r2SCAN+D3(BJ) run on Ti2MoAl3 (P2/m) finished: average volume per atom = 15.3 Å³/atom
r2SCAN+D3(BJ)-ATM run on rubidium hexafluorobromate(V) (RbBrF6) (R-3m) finished: average volume per atom = 16.2 Å³/atom
r2SCAN run on SrP4 (P21/c) finished: average of the 6 shortest interatomic distances from the Sr site = 3.129 Å
GAM run on CoCuPd8 (Cmmm) finished: average volume per atom = 15.3 Å³/atom
r2SCAN run on Hg2Zn2Se3Te (Cm), fixed Cd2Zn2Se3Te cell (remark: without LO-TO splitting) finished: highest Γ-point phonon frequency = 213 cm-1
LDA run on V5Al (Cmmm), P = 20 GPa finished: mean density of states in a window of roughly ±0.2 eV centred on EF = 0.932 states/eV per atom
r2SCAN-L run on TiRh2Pd (P4/mmm) finished: average volume per atom = 14.4 Å³/atom
PET-OMAD-S (machine-learned potential) run on InAlBAs3 (Pmn21) finished: ΘD (elastic) = 338.6 K
PET-OMat-S (machine-learned potential) run on Mg3HgTe4 (P-43m), uniaxial strain ∥ [001]: +3%, transverse dimensions constant finished: ΔE vs. the undeformed cell = 4.402 meV per atom, uniaxial stress σ (positive in tension) = 1.306 GPa
PBEsol run on Mg6HfO8 (Fm-3m) finished: average volume per atom = 10.5 Å³/atom
AM05 run on Ti4Zn (I4/mmm), +2.4% biaxial strain in the (100) plane finished: calculated electronic band gap = 0.00 eV
GAM run on CsKCd2Cl4Br2 (I4/mmm) (remark: doubtful: the cell and its end members may not have kept one structure) finished: ΔE_mix vs. P4/mmm CsCdCl2Br and P4/mmm KCdCl2Br = 1.224 meV per atom
mBEEF run on sphalerite zinc telluride, (001) plane strained biaxially by -1% finished: average volume per atom = 28.8 Å³/atom; vs experiment: unstrained ZnTe (F-43m): volume 28.22 Å³/atom (diffraction)
optB86b-vdW run on La4TeSe3At4 (Cm) (remark: doubtful: it includes the strain energy of another functional's geometry) finished: E_form = -1.72 eV atom⁻¹
HSE06 run on In4PAsSb2 (P-4m2) finished: calculated minimum direct band gap = 0.261 eV
r2SCAN+rVV10+SOC run on Ag4HfTe3S (Cm) finished: average volume per atom = 27.8 Å³/atom
PET-OMat-S (machine-learned potential) run on MnIn2 (P4/mmm) finished: G_VRH = 50.27 GPa, isotropic Young's modulus in the Voigt–Reuss–Hill (VRH) scheme = 134.1 GPa, single-crystal elastic constant C11 = 199.3 GPa, single-crystal elastic constant C12 = 65.14 GPa, single-crystal elastic constant C13 = 103.2 GPa, single-crystal elastic constant C33 = 323.9 GPa
TASK run on K4IBrCl2F4 (Amm2) (remark: doubtful) finished: hole eff. mass (directional harmonic avg.) = 2.314 m₀
r2SCAN run on Mg4Se3Te (Cm) (remark: doubtful) finished: hole eff. mass (directional harmonic avg.) = 0.714 m₀
TPSSh run on NaAgTe (P4/nmm) finished: calculated electronic band gap = 1.08 eV
PBEsol run on In3GaAs4 (Pmm2) finished: average volume per atom = 26.7 Å³/atom
HSE06+D3(BJ) run on NbZr2S3Te3 (Cm) finished: E_form = -1.21 eV atom⁻¹
HSE06 run on perovskite bismuth indate (Pna21), (010) plane strained biaxially by +0.5% finished: calculated minimum direct band gap = 4.374 eV
PBEsol run on TaAlSeCl4 (C2), fixed TaGaSeCl4 cell (remark: without LO-TO splitting) finished: highest Γ-point phonon frequency = 356 cm-1